* TeOF2 (Pca21, No. 29): HSE06+D3(BJ) mean atomic volume 16.2 Å³ per atom; vs expt.: TeOF2 (P21): volume 15.07 Å³/atom (diffraction)
* purple plague (Al2Au): HSE06 hybrid DFT mean atomic volume 18.2 Å³ per atom; vs expt.: volume 18.00 Å³/atom (diffraction)
* Ga2Se2Te (R-3m): r2SCAN+SOC calculated VBM–CBM gap 0.00 eV
* MnTa2O6 (C2/m): GW (G0W0 from r2SCAN) calculated VBM–CBM gap 4.10 eV
* NaAsTe2 (R-3m, No. 166): r2SCAN meta-GGA mean atomic volume 28.7 Å³ per atom
* Al2AgCuO4 (I-4, No. 82): BLYP mean atomic volume 12.7 Å³ per atom
* Hf4GeSn3 (P-43m, No. 215), constrained to the Pb4GeSn3 lattice: PET-OMat-S (machine-learned potential) lowest optical-branch frequency at the BZ center (negative for an imaginary mode) 32.20 cm⁻¹
* Ag2HgGeTe4 (I-4), +0.75% biaxial strain in the (001) plane: MACE-MPA-0 (machine-learned potential) ΔE vs. the undeformed cell 0.349 meV/atom, mean in-plane stress σ∥ (positive = tensile) 0.222 GPa
* Zr2HfGa5 (I4mm): PET-OMat-S (machine-learned potential) (remark: doubtful: the cell is unstable against strain in DFT) B0 102 GPa
* LaSeO3H (P21/m, No. 11): SevenNet-l3i5+D3(BJ) (machine-learned potential) (remark: without LO-TO splitting) maximum zone-center phonon frequency (no LO-TO splitting) 1397 cm⁻¹
* AlZrHf (P63/mmc, No. 194): BEEF-vdW ΔHf -0.31 eV atom⁻¹
* ReGe (P213, No. 198): r2SCAN meta-GGA electrical resistivity at 300 K 96.4 micro-ohm cm
* TaPdGe (P-6m2): DFT (PBEsol) D(E) averaged from about 0.2 eV below to about 0.2 eV above EF 0.667 states/eV per atom, GH 66.00 GPa, polycrystalline Young's modulus (Hill) 178.9 GPa, single-crystal elastic constant C11 299.9 GPa, single-crystal elastic constant C12 209.8 GPa, single-crystal elastic constant C13 132.3 GPa
* BiO2 (C2/c, No. 15), uniaxially strained by +1% along [001]: r2SCAN meta-GGA length of lattice vector a 12.41 Å, lattice constant b 5.142 Å, unit-cell parameter c 5.662 Å, density 9.270 g/cm^3, average nearest-neighbor distance 2.109 Å, minimum first-shell distance around O 2.090 Å; vs expt.: BiO2 (C2/c): a = 12.367, b = 5.118, c = 5.567 Å (powder diffraction, on the paper's own axes)
* Rb2BiOF5 (I4mm): TASK effective mass of electrons 2.00 m_e
* In3BN4 (P-43m, No. 215): PET-OMat-S (machine-learned potential) B0 152 GPa
* Cr7Mn (I4/mmm, No. 139): DFT (PBEsol) (remark: doubtful) ΔHf 0.01 eV atom⁻¹
* SnAg2Ba2As (P-6m2, No. 187): r2SCAN meta-GGA electrical resistivity at 300 K 51.9 micro-ohm cm
* Ba2SiO4 (Fddd): HSE06+BSE Eb (lowest direct exciton) 0.762 eV, refractive index n at 589 nm with electron-hole interaction 1.826; vs expt.: Ba2SiO4 (Pnma): refractive index 1.81 (at 589 nm, least principal value, immersion)
* Sb2Se2Te (R3m, No. 160), uniaxially strained by -1.2% along [1-100]: HSE06+D3(BJ) calculated VBM–CBM gap 0.42 eV
* Al2SrTe4 (I422, No. 97), -2.25% (001) biaxial strain: r2SCAN meta-GGA (remark: without LO-TO splitting) maximum zone-center phonon frequency (no LO-TO splitting) 352 cm⁻¹
* Ba2Sb2O5 (P21/c, No. 14): HSE06 hybrid DFT ΔHf -2.05 eV atom⁻¹
* Cs2TeI4Cl2 (I4/mmm, No. 139): r2SCAN meta-GGA effective mass of electrons 0.41 m_e
* Si3GeC6 (Cm, No. 8), +1.5% (100) biaxial strain: DFT (PBEsol) mean atomic volume 10.3 Å³ per atom
* AuPdSc (I4mm, No. 107): DFT (PBEsol) calculated VBM–CBM gap 0.00 eV
* MgSr3O (Pm-3m, No. 221): DFT (PBEsol) mean atomic volume 28.9 Å³ per atom
* Al2InNSb2 (Cm, No. 8): r2SCAN meta-GGA calculated VBM–CBM gap 0.00 eV
* B2 MnZn: r2SCAN meta-GGA net spin moment 1.87 μB/atom
* Ag2Y2TeSSe2 (Cm, No. 8): DFT (PBEsol) hole effective mass (harmonic mean over directions) 0.365 m_e, GH 27.23 GPa, polycrystalline Young's modulus (Hill) 70.72 GPa, highest Gamma-point phonon wavenumber of the calculated cell 270.9 cm⁻¹, enthalpy of mixing ΔH_mix from the Cmm2 end members YAgSSe and YAgTeSe 4.352 meV/atom, νH 0.298
* ZnMgO2 (P-6m2, No. 187), external pressure of 3 GPa: WC mean atomic volume 11.0 Å³ per atom
* 2H-PbI2 (P-3m1): r2SCAN+rVV10 length of lattice vector a 4.568 Å, unit-cell parameter c 7.066 Å, density 5.996 g/cm^3, average nearest-neighbor distance 3.240 Å; vs expt.: a = 4.555, c = 6.977 Å (CdI2 type, 298 K), density 6160 kg/m³ (hexagonal, 298 K)
* Cu2MgSiS2Se2 (Fmm2, No. 42): r2SCAN meta-GGA B0 73 GPa